First-principles data

crystal, space group, case, theory, remark, result, experiment
hexagonal zinc tin nitride ZnSnN2, #187, -, DFT (LDA), -, volume 14.2 Å³/atom, -
tetragonal Tl2SbBi, #123, -, r2SCAN+D3(BJ), doubtful: it includes the strain energy of another functional's geometry, formation energy 0.05 eV/atom, -
AuAg2Sn, Fm-3m, -, PET-MAD-S 1.6 (machine-learned potential), without LO-TO splitting, highest zone-center phonon frequency 123 cm-1, -
tetragonal ZrO2, -, +2% isotropic strain within the (110) plane, PET-OMAD-S (machine-learned potential), -, volume 11.4 Å³/atom, unstrained ZrO2 (P42/nmc): volume 11.16 Å³/atom (diffraction)
Os2AuZn4Ga, R-3m, -, DFT (PBE), doubtful, lattice constant c 21.38 Å, -
tetragonal ordered Hf0.25Zr0.75O2, #121, +1.5% isotropic strain within the (001) plane, PET-MAD-S 1.6 (machine-learned potential), -, "energy relative to the unstrained cell 8.830 meV/atom; mean in-plane stress, positive in tension 8.198 GPa", -
monoclinic potassium sodium silver selenide K2Na3Ag3Se4, #8, -1% isotropic strain within the (001) plane, DFT (PBE), -, "energy relative to the unstrained cell 0.924 meV/atom; mean in-plane stress, positive in tension -0.464 GPa", -
monoclinic ordered Hf0.25Ti0.75O2, #12, +1% isotropic strain within the (100) plane, PET-MAD-S 1.6 (machine-learned potential), -, volume 11.0 Å³/atom, -
Pd2GeSi, P21/m, +2.25% uniaxial strain along [010], LAK, -, density of states within about 0.2 eV of the Fermi level 0.247 states/eV per atom, -
Cs2SnBr3I3, Fmm2, +2.25% biaxial strain in the (001) plane, DFT (PBE), -, lattice constant a 11.86 Å; lattice constant b 11.99 Å; lattice constant c 11.51 Å; density 4.081 g/cm³; mean distance to the nearest neighbour 3.069 Å; shortest distance from I to its first shell of neighbours 2.894 Å, -
hexagonal niobium chromium aluminum carbide NbCrAlC, #187, +0.8% isotropic strain within the (11-20) plane, PET-OMAD-S (machine-learned potential), -, volume 12.8 Å³/atom, -
rock-salt SnP, -, -4.5% uniaxial strain parallel to [001], DFT (PBEsol), doubtful, energy relative to the unstrained cell 27.83 meV/atom, -
SnZrO3, R3m, -1% biaxial strain in the (0001) plane, DFT (r2SCAN), -, lowest optical phonon at the zone centre (negative if imaginary) 152.4 cm⁻¹; mean electronic relative permittivity 5.317; long-wavelength refractive index (mean over directions) 2.306; birefringence (extraordinary less ordinary index) -0.103, -
orthorhombic strontium hafnium oxide SrHfO3, #63, -, HSE06@PBE, -, computed smallest direct gap 5.808 eV, "SrHfO3 (Pnma): band gap 6.1 eV (film, spectroscopic ellipsometry)"
tetragonal ordered Si0.75Ge0.25, #115, -, DFT (PBE), -, bulk modulus 82 GPa, -
orthorhombic tungsten molybdenum silicide W2MoSi6, #21, "+2% equibiaxial strain in (001), other strain components zero", DFT (PBEsol), -, mean distance to the nearest neighbour 2.572 Å; shortest distance from W to its first shell of neighbours 2.587 Å; longest distance from W to its first shell of neighbours 2.717 Å, -
cubic intermetallic YHg, #221, +2% isotropic strain within the (001) plane, DFT (PBEsol), -, "density of states within about 0.2 eV of the Fermi level 1.122 states/eV per atom; mean Fermi velocity 3.302 10⁵ m/s; energy relative to the unstrained cell 5.297 meV/atom; mean in-plane stress, positive in tension 1.611 GPa", -
tetragonal ZrSiS, #129, -, DFT (PBE), -, computed band gap 0.00 eV, "band gap 0 eV (tetragonal layered, metallic, no gap)"
orthorhombic ordered Zr0.5Ti0.5H, #47, -, AM05, -, lowest optical phonon at the zone centre (negative if imaginary) 170.0 cm⁻¹, -
PtNi3Si4, Pmc21, -, DFT (PBE), -, density of states within about 0.4 eV of the Fermi level 0.294 states/eV per atom, -
tetragonal intermetallic In5Bi3, #140, +1.5% uniaxial strain parallel to [110], DFT (PBE), -, "density of states within about 0.4 eV of the Fermi level 0.541 states/eV per atom; energy relative to the unstrained cell 0.554 meV/atom; uniaxial stress, positive in tension 0.374 GPa", -
ZnSn3O4, P4mm, -, hybrid DFT (HSE06), -, computed band gap 1.72 eV, -
ordered Sb2S1.5Te1.5, -, "two-dimensional (2D) nanosheet, biaxially strained in plane by +2%", DFT (PBE), -, mean distance to the nearest neighbour 2.725 Å; height between the outermost atoms 7.312 Å; shortest distance from Sb to its first shell of neighbours 2.507 Å; longest distance from Sb to its first shell of neighbours 3.267 Å, -
cubic manganese gallium palladium nitride Mn6GaPdN2, #225, -, DFT (LDA), -, density of states within about 0.2 eV of the Fermi level 1.103 states/eV per atom; spin polarisation near the Fermi level 1.65 %; largest spin moment on one atom 0.275 μB, -
monoclinic copper indium gallium oxide Cu2InGaO4, #10, "uniaxial ε_[100] = -3%, ε⊥ = 0", DFT (LDA), -, mean distance to the nearest neighbour 1.859 Å; shortest distance from In to its first shell of neighbours 2.118 Å; longest distance from In to its first shell of neighbours 2.128 Å, -
CrTe, Fm-3m, -, DFT (r2SCAN), -, density of states within about 0.2 eV of the Fermi level 0.369 states/eV per atom; mean Fermi velocity 7.644 10⁵ m/s; spin polarisation near the Fermi level 100 %; shear modulus (Hill average) 34.07 GPa; Young's modulus (Hill average) 87.01 GPa; elastic constant C11 139.7 GPa, -
trigonal europium manganese antimonide EuMn2Sb2, #156, under 6 GPa pressure, DFT (PBE), -, largest spin moment on one atom 6.708 μB, -
WMoS4, -, "sheet, +2% uniaxial strain in its plane, at right angles to a shortest lattice vector", DFT (r2SCAN), -, mean electron effective mass 0.35 m_e, -
NaLaSn2O6, I-42m, -, DFT (PBE), -, lattice constant a 5.670 Å; lattice constant c 8.283 Å; density 6.177 g/cm³; mean distance to the nearest neighbour 2.167 Å, -
tetragonal intermetallic La2RhIn8, #123, -, DFT (PBEsol), -, density of states within about 0.4 eV of the Fermi level 0.416 states/eV per atom, -
w-BN, P63mc, -2.25% biaxial strain in the (0001) plane, DFT (PBEsol), -, "energy relative to the unstrained cell 22.06 meV/atom; mean in-plane stress, positive in tension -27.07 GPa", -
orthorhombic YB3O6, #72, +1.2% isotropic strain within the (100) plane, r2SCAN+SOC, -, "hole mass (harmonic mean over directions) 2.186 m_e; energy relative to the unstrained cell 3.564 meV/atom; mean in-plane stress, positive in tension 4.746 GPa", -